Simulation summary

beta-LiAl (+2% equibiaxial strain in (111)) was studied in MACE-MPA-0 (machine-learned potential), where its volume equals 16.5 Å³/atom. h-BaTiO3 was studied in PET-OMAD-S (machine-learned potential), where its volume equals 13.0 Å³/atom. When it is measured, the volume is 13.21 Å³/atom (296 K, diffraction). Within GFN1-xTB (tight binding), SnSi4Ge5 (space group R3m) (+1% biaxial strain in the (0001) plane) is found to have a volume of 24.3 Å³/atom. B20 NiSi (space group P213) (-0.8% biaxial strain in the (001) plane) was studied in PET-MAD-S 1.6 (machine-learned potential), where its volume equals 11.2 Å³/atom. Experiment gives unstrained NiSi (Pnma) a volume of 12.09 Å³/atom (diffraction). Within MACE-MPA-0 (machine-learned potential), antifluorite Na2Se (space group Fm-3m) (-2% uniaxial strain along [001]) is found to have a volume of 26.5 Å³/atom. Measurements on unstrained Na2Se (Fm-3m) find a volume of 26.31 Å³/atom (diffraction). Si5Ge11 (space group P3m1) was studied in LDA, where its volume equals 21.0 Å³/atom. Within PET-OMat-S (machine-learned potential), LuAuGe (space group No. 186) (+0.75% strain applied along the [11-20] axis) is found to have a volume of 20.3 Å³/atom. Measurements on unstrained LuAuGe (P63mc) find a volume of 19.68 Å³/atom (diffraction). Rb2CoSe2 (space group No. 72) was studied in MACE-MPA-0 (machine-learned potential) (remark: not the ground state), where its volume equals 32.7 Å³/atom. K2TaNbO6 (space group Amm2) (-1.5% biaxial strain in the (001) plane) was studied in PET-MAD-S 1.6 (machine-learned potential), where its volume equals 12.8 Å³/atom. Within PET-MAD-S 1.6 (machine-learned potential), AlSc2N3 (space group No. 71) (+1% strain applied along the [001] axis) is found to have a volume of 10.4 Å³/atom. B2 IrAl (space group No. 221) (P = 4 GPa) was studied in PET-OMAD-S (machine-learned potential), where its volume equals 13.1 Å³/atom. Sc2GaAlO6 (space group No. 8) was studied in MACE-MPA-0 (machine-learned potential), where its volume equals 11.1 Å³/atom. tetragonal PbTiO3 was studied in PBE+U, where its volume equals 14.1 Å³/atom. As measured, it has a volume of 12.62 Å³/atom (298 K, diffraction). Within PET-OMat-S (machine-learned potential), ordered Ge1.5Si1.5C (space group No. 156) is found to have a volume of 15.7 Å³/atom. Within SevenNet-0 (machine-learned potential), ordered MgS0.25Se0.75 (space group No. 6) (-1.2% strain applied along the [001] axis) is found to have a volume of 25.9 Å³/atom. ordered PbS0.2Te0.8 (space group No. 139) (-1% equibiaxial strain in (001)) was studied in AM05, where its volume equals 32.1 Å³/atom. Within PET-OMAD-S (machine-learned potential), TiTaN2 (space group No. 141) is found to have a volume of 9.9 Å³/atom. Within PBE, MgAl2 (space group No. 65) is found to have a volume of 18.3 Å³/atom. W2Ta2Si3Ge (space group Pmm2) was studied in PBEsol, where its volume equals 15.3 Å³/atom. Pd (space group Fm-3m) was studied in GFN1-xTB (tight binding), where its volume equals 15.8 Å³/atom. When it is measured, the volume is 14.71 Å³/atom (diffraction). stishovite (SiO2) (+3% strain applied along the [110] axis) was studied in CHGNet 0.3.0 (machine-learned potential), where its volume equals 8.2 Å³/atom. In experiments on unstrained SiO2 (P42/mnm), the volume is 7.79 Å³/atom (diffraction). Within MACE-MPA-0+D3(BJ) (machine-learned potential), W2Mo2S7Se (space group No. 6) (-1.5% equibiaxial strain in (001)) is found to have a volume of 17.6 Å³/atom. MnZnSe2 (space group No. 156) (-2.4% equibiaxial strain in (11-20)) was studied in MACE-MPA-0 (machine-learned potential), where its volume equals 24.4 Å³/atom. Within PBEsol, LaCuOS (space group No. 129) is found to have a volume of 16.2 Å³/atom. As measured, it has a volume of 17.00 Å³/atom (diffraction).